{"compound": "WTiSi2", "space_group": "No. 26", "method": "GGA-PBEsol", "mean atomic volume [Å3/atom]": 14.2}
{"compound": "InGa2BN4", "space_group": "No. 156", "system": "at a pressure of 8 GPa", "method": "PET-MAD-S 1.6 (machine-learned potential)", "mean atomic volume [Å3/atom]": 10.6}
{"compound": "CuAu-ordered InGaP2", "space_group": "P-4m2", "method": "GFN1-xTB (tight binding)", "mean atomic volume [Å3/atom]": 24.1}
{"compound": "LiCaAlP2", "space_group": "No. 47", "method": "GGA-PBE", "mean atomic volume [Å3/atom]": 23.9}
{"compound": "Pb2ScTaS6", "space_group": "No. 12", "system": "+1% axial strain in the [100] direction", "method": "PET-OMat-S (machine-learned potential)", "mean atomic volume [Å3/atom]": 23.2}
{"compound": "Ga3Ge", "space_group": "No. 194", "method": "r²SCAN", "mean atomic volume [Å3/atom]": 18.1}
{"compound": "KLaHf2O6", "space_group": "P4/mmm", "method": "MACE-MPA-0 (machine-learned potential)", "mean atomic volume [Å3/atom]": 14.0}
{"compound": "VRh2Sn", "space_group": "No. 139", "system": "+1% biaxial strain parallel to (001)", "method": "PET-OMat-S (machine-learned potential)", "mean atomic volume [Å3/atom]": 15.6, "measured": "unstrained VRh2Sn (I4/mmm): volume = 15.04 Å³/atom (diffraction)"}